DFT results

Q: What does GGA-PBEsol give for a (110) slab of SnZrS4 (space group Imma, No. 74) (thickness t = 7.6 Å)?
A: The calculated energy gap is 0.9 eV.

Task: estimate the PBEsol+D3 result for Al4In4P4Sb3As (space group R3m, No. 160).
Answer: calculated widest DOS gap near the Fermi level EF 0.234 eV and calculated energy of the lowest unoccupied state relative to the highest occupied state 0.234 eV

Q: What does GGA-PBE give for a (10-10) slab of In (space group P63/mmc, No. 194) (thickness t = 11.6 Å)?
A: The density of electronic states g(E) within roughly 0.2 eV on either side of the Fermi level is 0.454 states/eV per atom.

Q: What does MACE-MPA-0 (machine-learned potential) give for ordered Sn0.05Ge0.05Si0.9 (space group Cm, No. 8)?
A: The K0 is 83 GPa.

Q: What does LDA give for the (110) surface of CsKO (space group F-43m) (4.7 Å film)?
A: The IP is 2.6 eV.

Task: estimate the r²SCAN result for AlGaInP3 (space group Imm2, No. 44).
Answer: cell volume per atom 22 A^3/atom

Task: estimate the WC result for a neutral Te vacancy (site 1 of 2) in Cd4SSeTe2 (space group Pm, No. 6) (pure-element reservoirs, 32-atom supercell) (remark: doubtful: it includes the strain energy of another functional's geometry).
Answer: E_f 1.5 eV

Task: estimate the r²SCAN result for a (110) slab of NbTiC2 (space group P4/mmm, No. 123) (thickness t = 8.8 Å).
Answer: calculated energy gap 0.0 eV

Q: What does GGA-PBEsol give for a (010) slab of Ta2O5 (space group Pmmn, No. 59) (thickness t = 13.0 Å)?
A: The calculated lowest direct band-gap energy E_dir is 1.934 eV.
Experimentally, bulk Ta2O5 (Amm2) has a band gap of 4.0 eV (powder, diffuse reflectance).

Task: estimate the HSE03 result for a (111) slab of cubic diamond (C) (8.2 Å film with H-terminated surfaces).
Answer: calculated lowest direct band-gap energy E_dir 3.394 eV
In experiments on bulk C (diamond, Fd-3m), the smallest direct gap is 7.02 eV (single crystal, 295 K, reflectance).

Task: estimate the GGA-PBEsol result for Ca6SiGeO2 (space group Imm2, No. 44).
Answer: ΔHf -1.6 eV per atom

Task: estimate the vdW-DF-cx result for CoH (space group Fm-3m).
Answer: magnetic moment per atom 0.6 μB/atom

Q: What does LDA give for a neutral As vacancy (next to 2 Al and 2 In) in AlGaInAs3 (space group Cm, No. 8) (pure-element reservoirs, 36-atom supercell)?
A: The E_f is 2.7 eV.

Task: estimate the PET-OMat-S (machine-learned potential) result for Nb2Zr2Hf2C3N3 (space group Pm, No. 6).
Answer: G_VRH 149.7 GPa, VRH-averaged elastic modulus E 373.8 GPa, highest Gamma-point phonon wavenumber of the calculated cell 631.9 1/cm and mixing enthalpy with respect to Pm Hf4Nb2C3N3 and Pm Zr4Nb2C3N3 1.358 meV/atom

Task: estimate the GGA-PBEsol result for Ni3Tc (space group Pm-3m, No. 221).
Answer: K0 237 GPa

Q: What does LDA give for TaHfN2 (space group P-6m2, No. 187)?
A: The a-axis length is 3.000 Å and the lattice parameter c is 5.477 Å.

Q: What does GGA-PBEsol give for a (111) slab of Pd3Gd (space group Pm-3m, No. 221) (thickness t = 4.7 Å) (remark: doubtful)?
A: The spin polarization near the Fermi level is 22.27 %.

Q: What does r²SCAN give for a (0001) slab of SnMn3 (space group P63/mmc, No. 194) (thickness t = 6.5 Å)?
A: The density of electronic states g(E) within roughly 0.2 eV on either side of the Fermi level is 0.846 states/eV per atom, the spin polarization near the Fermi level is -42.00 % and the highest spin magnetic moment among all atomic sites is 3.814 Bohr magnetons.

Task: estimate the GGA-PBEsol result for an isolated sheet of In6TeS5 (remark: doubtful: the cell and its end members may not have kept one structure).
Answer: ΔE_mix vs. isostructural 2D InTe and 2D InS 7.592 meV/atom

Task: estimate the GGA-PBEsol result for GaAl2In2Y3N8 (space group Cm, No. 8).
Answer: a-axis length 21.09 Å, lattice parameter b 3.214 Å and lattice parameter c 5.656 Å

Task: estimate the r²SCAN result for Al4Rh3Ru (space group Im-3m, No. 229).
Answer: K0 218 GPa

Q: What does GGA-PBEsol give for the (001) surface of galena (PbS) (space group Fm-3m) (14.7 Å film)?
A: The IP is 4.3 eV.
Measurements on PbS (Fm-3m) find an ionisation energy of 5 eV (photoemission threshold).

Q: What does RPBE+D3 give for an isolated sheet of Sn2SiGeSe8?
A: The IP is 5.5 eV.

Q: What does LDA give for a (110) slab of bcc Ta (thickness t = 16.3 Å)?
A: The density of electronic states g(E) within roughly 0.2 eV on either side of the Fermi level is 1.276 states/eV per atom.

Task: estimate the LDA result for a neutral Ir vacancy in rutile-type IrO2 (simulation box of 24 atoms).
Answer: density of electronic states g(E) within roughly 0.4 eV on either side of the Fermi level 0.548 states/eV per atom

Q: What does PET-OMat-S (machine-learned potential) give for TiMoC (space group P3m1)?
A: The elastic constant C44 is 65.49 GPa, the ν (Hill average) is 0.317, the polycrystalline longitudinal sound velocity is 6.934 km s⁻¹, the speed of sound (shear waves, polycrystal) is 3.591 km s⁻¹ and the θD from the mean sound velocity is 513.2 K.

Q: What does LDA give for an isolated sheet of orthorhombic GeSe (layer number N = 1)?
A: The conduction band minimum below the vacuum level is 3.6 eV.
Experiment gives GeSe (Pnma) an electron affinity of 4.27 eV (ionisation energy less the band gap).

Task: estimate the LDA result for a neutral Se vacancy (6-fold site) in Bi2Se (space group P-3m1) (36-atom cell, Se-rich).
Answer: E_f 0.9 eV

Task: estimate the MACE-MPA-0 (machine-learned potential) result for Lu2Y2S5O (space group C2, No. 5).
Answer: speed of sound (shear waves, polycrystal) 2.266 km s⁻¹ and θD from the mean sound velocity 268.3 K

Task: estimate the GGA-PBEsol result for a (10-10) slab of wurtzite CdS (thickness t = 14.3 Å).
Answer: IP 5.9 eV
Experiment gives CdS (P63mc) an ionisation energy of 7.21 eV.

Q: What does MACE-MPA-0 (machine-learned potential) give for an In substitutional on Si (site 1 of 2) in ZrHfSi2O8 (space group I-4, No. 82) (1 out of 4)?
A: The energy of substitution is 5.7 eV.

Task: estimate the GGA-PBEsol result for the (100) surface of Mg2SnSiN4 (space group I-4) (11.8 Å film).
Answer: average nearest-neighbour interatomic distance 1.869 Å, film thickness t from the outermost nuclear positions 10.86 Å and minimum interatomic distance 1.728 Å